Computed values

Within AM05, CuNi2O4 [Fd-3m] (remark: doubtful) is found to have a N(E) within ~0.4 eV of EF of 0.580 states/eV per atom.

rhombohedral WRe [R-3m] (at 16 GPa) was studied in EAM (force field), where its volume equals 14 Å^3/atom.

rhombohedral Co3Pt3Cu2 [R3m] was studied in EAM (force field), where its incompressibility equals 183 GPa.

Mg4CdZnO6 [P-3m1] was studied in GGA-PBEsol, where its lowest zone-centre optic mode frequency (negative when imaginary) equals 73.11 cm-1.

Within GGA-PBEsol, Al2Mo [P-3m1] is found to have a lowest zone-centre optic mode frequency (negative when imaginary) of 70.13 cm-1.

Within GGA-PBEsol, Fe2PtNi [P4/mmm] is found to have a heat of formation of -0.1 eV/atom.

Si2CGe [P3m1] was studied in GGA-PBE, where its N(E) within ~0.4 eV of EF equals 0.205 states/eV per atom.

Within GFN1-xTB (tight binding), zincblende copper(I) bromide is found to have an isotropic shear modulus μ (Hill approximation) of 11.70 GPa, a VRH Young's modulus of 32.62 GPa, an elastic modulus C11 of 60.09 GPa, an elastic modulus C12 of 46.53 GPa and an elastic modulus C44 of 16.87 GPa. Experimentally, CuBr (F-43m) has a C11 of 43.5 GPa, a C12 of 34.9 GPa and a C44 of 14.7 GPa.

rhombohedral MgSb2TiS6 [R3] was studied in GGA-PBEsol, where its volume equals 22 Å^3/atom.

cubic barium aluminum tantalate [Fm-3m] (started as Fm-3m) was studied in RPBE, where its isotropic shear modulus μ (Hill approximation) equals 93.68 GPa, its VRH Young's modulus equals 232.3 GPa, its elastic modulus C11 equals 228.8 GPa, its elastic modulus C12 equals 109.0 GPa and its elastic modulus C44 equals 126.5 GPa.

alpha-zirconium [P63/mmc] (+2.25% shear strain between [0001] and [1-100]) was studied in CHGNet 0.3.0 (machine-learned potential), where its ΔE vs. the undeformed cell equals 0.298 meV atom⁻¹ and its shear stress equals 0.185 GPa.

rhombohedral Zn3InAlO6 [R3m] was studied in r²SCAN, where its calculated electronic band gap equals 0.7 eV.

rhombohedral Ti2Si [R-3m] was studied in rev-vdW-DF2, where its N(E) within ~0.2 eV of EF equals 0.538 states/eV per atom, its isotropic shear modulus μ (Hill approximation) equals 33.85 GPa, its VRH Young's modulus equals 91.54 GPa, its elastic modulus C11 equals 117.8 GPa, its elastic modulus C12 equals 91.94 GPa and its elastic modulus C13 equals 90.01 GPa.

Within GGA-PBE, MgLa2TiO6 [P21/c] (at 3 GPa) is found to have a cell parameter a of 5.558 Å, a unit-cell edge length b of 5.609 Å, a lattice parameter c of 9.630 Å, a density of 6.034 g/cm3, a mean NN distance of 2.065 Å and a shortest bond length from O to its first coordination sphere of 1.964 Å. In experiments on MgLa2TiO6 (P21/c), a = 5.564 Å (powder XRD, on the paper's own axes).

orthorhombic perovskite barium metaplumbate (-1% uniaxial strain along [100]) was studied in HSE06@PBE, where its calculated electronic band gap equals 0.5 eV.

monoclinic ordered Ge0.5Si0.5O2 [C2] was studied in GGA-PBE, where its heat of formation equals -2.1 eV/atom.

Within GGA-PBEsol, orthorhombic HfNb3Si4 [Pmmm] (at 8 GPa) is found to have a distance from silicon to the furthest atom in its first coordination sphere of 2.964 Å and a relative change in volume ΔV/V0 of -4.399 %.

Within GGA-PBE, monoclinic Pt2PdNiSi4 [Pm] (at 20 GPa) is found to have a cell parameter a of 5.338 Å, a unit-cell edge length b of 3.434 Å, a lattice parameter c of 5.769 Å, a density of 10.48 g/cm3, a mean NN distance of 2.338 Å and a shortest bond length from Pt to its first coordination sphere of 2.329 Å.

hexagonal ordered Sn0.5Si0.5O2 [P-6m2] was studied in r2SCAN+D3(BJ), where its heat of formation equals -2.1 eV/atom.

Within PBE+U, monoclinic BaCoMn2O6 [C2/m] is found to have a cell parameter a of 20.73 Å, a unit-cell edge length b of 3.976 Å, a lattice parameter c of 5.770 Å and a β angle of the conventional unit cell of 98.00 deg.

orthorhombic ordered TiTa0.5Nb0.5SiGe [Pmm2] (-1% biaxial strain in the (010) plane) was studied in PET-OMAD-S (machine-learned potential), where its ΔE vs. the undeformed cell equals 3.458 meV atom⁻¹ and its average in-plane normal stress (+ tensile, − compressive) equals -3.671 GPa.

Within GGA-PBE, trigonal ScLuAl2O6 [P-3m1] is found to have a calculated direct band gap of 4.258 eV.

Within GGA-PBEsol, cubic barium titanate (+2% biaxial strain in the (001) plane) is found to have a calculated electronic band gap of 1.5 eV. Experiment gives unstrained BaTiO3 (Pm-3m) a band gap of 3.41 eV (thermal gap from high-temperature equilibrium conductivity (above 600 C), conductivity minimum vs PO2).

Within GGA-PBE, L21 NbRu2Al is found to have a calculated electronic band gap of 0.0 eV.

tetragonal MgAl2HfO6 [P4/mmm] was studied in GGA-PBEsol, where its heat of formation equals -2.8 eV/atom.

Within GGA-PBEsol, monoclinic Hg2Mn3O8 [C2/m] is found to have a volume of 12 Å^3/atom.

Within revPBE, SrZn2 [Fd-3m] is found to have a volume of 24 Å^3/atom. In the lab, SrZn2 (Imma) shows a volume of 24.28 Å³/atom (diffraction).

Within HSE03, trigonal SnWS3Se [P3m1] (+1% biaxial strain in the (0001) plane) is found to have a calculated direct band gap of 1.342 eV.

Within LDA, fluorite-type nickel disilicide is found to have an elastic modulus C44 of 78.46 GPa.

AgInAsCl [I212121] (-1.5% biaxial strain in the (001) plane) was studied in GGA-PBEsol, where its distance from chlorine to the furthest atom in its first coordination sphere equals 2.774 Å.

A sheet of InI (-0.8% biaxial strain in its plane) was studied in GGA-PBE, where its CBM depth below vacuum equals 2.6 eV.

orthorhombic Pd3Au3Sn2 [Pmm2] was studied in LDA, where its N(E) within ~0.2 eV of EF equals 0.410 states/eV per atom.